DFT results

At the r2SCAN+D3(BJ) level, TlGaPAs (Pmm2) (+2% uniaxial strain along [001]) shows a mean atomic volume of 24.9 Å3/atom. According to RPBE, Li5NbO5 (C2/m) has a computed Eg (direct) of 3.258 eV. According to PBE, La2PtO4 (I4/mmm) (at 2 GPa) has an a of 4.074 Å, a unit cell dimension c of 12.68 Å, a density ρ of 8.473 g cm⁻³, an average nearest-neighbour interatomic distance of 2.235 Å and an avg. NN distance at the Pt site (4 neighbors) of 2.037 Å. According to PBE, ordered ZrIn1.5Al1.5 (P-4m2) (-1.5% uniaxial strain along [001]) has a strain averaged over the two transverse directions of 0.530 %. According to r²SCAN, ordered CsTa0.5Nb0.5O3 (Pmm2) (-3.6% biaxial strain in the (001) plane, other dimensions held) (remark: doubtful) has a directional harmonic mean hole mass ⟨1/mh*⟩⁻¹ of 1.502 m_e. At the GFN1-xTB (tight binding) level, rock-salt GaAs (Fm-3m) shows a mean atomic volume of 19.6 Å3/atom. As measured, GaAs (F-43m) has a volume of 22.59 Å³/atom (diffraction). At the r²SCAN level, α-B (R-3m) (-0.75% uniaxial strain along [1-100]) shows a strain averaged over the two transverse directions of 0.117 %. According to RPBE, ordered Rb0.5Li0.5PbCl3 (P4/mmm) has a formation enthalpy of -1.27 eV per atom. According to PBE+D3, PbCd2Te3 (P3m1) has a mean atomic volume of 38.3 Å3/atom. According to PBE, cubic perovskite YAlO3 (Pm-3m) has a formation enthalpy of -3.17 eV per atom. When YAlO3 (perovskite, Pnma) is measured, the formation enthalpy is -1813.4 kJ/mol (298 K). According to PBE, TiBiRu2O6 (R3) has a magnetization M of 0.10 μ_B/atom. According to revPBE, a sheet of MoS2 has an ionisation energy of 5.82 eV. At the PBE level, Ga3As2Sb (Pm) (remark: doubtful) shows an isotropic shear modulus μ (Hill approximation) of 34.39 GPa, a Hill Young's modulus EH of 85.09 GPa, a Poisson's ratio νH in the Hill approximation of 0.237, a Vickers hardness (empirical model) of 5.193 GPa, a polycrystalline longitudinal sound velocity of 4.395 km/s and a polycrystalline transverse sound velocity of 2.580 km/s. According to PBE, NaNbO3 (Amm2) (-1% uniaxial strain along [010]) has an effective mass of electrons of 0.49 m_e. According to AM05+U, Nd2PdO4 (I4/mmm) has a magnetization M of 0.85 μ_B/atom. At the r²SCAN level, ordered Sc0.4Al0.2Ga0.4N (R3m) shows an effective mass of electrons of 0.52 m_e.